First-principles data

We ran rev-vdW-DF2 on ZrOS (P3m1) and found that its calculated minimum direct band gap is 2.102 eV. We ran HSEsol+SOC on rock-salt CsF (Fm-3m) and found that its calculated minimum direct band gap is 7.367 eV. When tetragonal SnSi$_3$ (P-4m2) (+3% (001) biaxial strain) is calculated with GW (G0W0@LDA), the calculated minimum direct band gap is 0.571 eV. We ran DFT-PBEsol on cubic TiZrBa$_2$O$_6$ (Fm-3m) (+1% [110] uniaxial strain) and found that its calculated minimum direct band gap is 2.336 eV. We ran rev-vdW-DF2 on a sheet of GeSb$_2$Se$_2$Te$_2$ and found that its calculated minimum direct band gap is 0.377 eV. When rhombohedral Al$_2$NP (R3m) is calculated with r2SCAN0, the calculated minimum direct band gap is 1.216 eV. When Ca2LaTaO6 (Pmm2) (on the lattice of Pb2LaTaO6) is calculated with DFT-HSE06, the calculated minimum direct band gap is 3.887 eV. We ran GW (G0W0@PBEsol) on wurtzite MgTe (P63mc) and found that its calculated minimum direct band gap is 3.691 eV. In the lab, it shows a band gap of 3.49 eV (β, wurtzite, direct). We ran GW (G0W0@PBE) on SrHF (F-43m) (+1.5% biaxial strain in the (001) plane, other dimensions held) and found that its calculated minimum direct band gap is 7.573 eV. We ran DFT-HSE06 on wurtzite GeC and found that its calculated minimum direct band gap is 3.817 eV. When SiSn (Imm2) is calculated with PBE0, the calculated minimum direct band gap is 1.069 eV. We ran DFT-HSE06 on a sheet of SnHfS$_4$ and found that its calculated minimum direct band gap is 1.837 eV. We ran DFT-r2SCAN on 10H-ZnS (P63mc) (-0.5% uniaxial strain along [11-20]) and found that its calculated minimum direct band gap is 2.723 eV. Experiment gives unstrained ZnS (sphalerite, F-43m) a band gap of 3.6 eV (at Γ). We ran DFT-r2SCAN on orthorhombic Zr$_2$HfGeO$_8$ (Amm2) and found that its calculated minimum direct band gap is 3.222 eV. We ran DFT-HSE06 on MgS2 (P63/mmc) and found that its calculated minimum direct band gap is 2.154 eV. When In3Ga3PAs5 (Pmm2) is calculated with PBEsol0, the calculated minimum direct band gap is 1.514 eV. When InAl3P2As2 (Pm) (+2.4% biaxial strain in the (001) plane, other dimensions held) is calculated with MS2, the calculated minimum direct band gap is 1.571 eV. When trigonal SnMgO$_2$ (P3m1) (cell parameters taken from MgZnO$_2$) is calculated with DFT-PBEsol (remark: doubtful: the gap is so narrow that the bands may be crossed or inverted), the calculated minimum direct band gap is 0.847 eV. When trigonal Al$_2$GaN$_3$ (P3m1) is calculated with PBE0@PBE, the calculated minimum direct band gap is 4.797 eV. In the lab, Al2GaN3 (alloy, P63mc) shows a band gap of 4.87 eV (film, optical transmittance and reflectance). When tetragonal PbSi$_2$N$_4$ (I-42d) is calculated with DFT-PBE, the calculated minimum direct band gap is 0.986 eV. We ran HSE06@PBE on In4AlPAs4 (Cm) and found that its calculated minimum direct band gap is 0.775 eV. We ran WC on CdGeO3 (R-3c) (-2% biaxial strain in the (0001) plane) and found that its calculated minimum direct band gap is 1.302 eV. We ran DFT (LDA) on TlGaS2 (P-6m2) and found that its calculated minimum direct band gap is 0.313 eV. Measurements on TlGaS2 (monoclinic, C2/c) find a smallest direct gap of 2.62 eV (single crystal, low temperature, exciton peak plus estimated exciton binding energy, exciton absorption). When monoclinic Ge$_4$SSe$_3$ (Pm) (-1.6% (001) biaxial strain) is calculated with DFT (LDA), the calculated minimum direct band gap is 0.668 eV.